Sc2TiGeC2 (P63/mmc) by DFT-r2SCAN → magnetic moment 0.00 μB/atom
KTa3O5F6 (P-6) by DFT-r2SCAN → volume 17.1 Å³/atom
Li2GeTeO6 (R3) by DFT-HSE06 → calculated band gap 5.41 eV [measured: band gap 4.65 eV (powder, diffuse reflectance)]
defect chalcopyrite cadmium aluminum selenide (I-4) by an optimally tuned hybrid with spin-orbit coupling → calculated band gap 3.63 eV [measured: band gap 3.08 eV (13 K, optical energy gap)]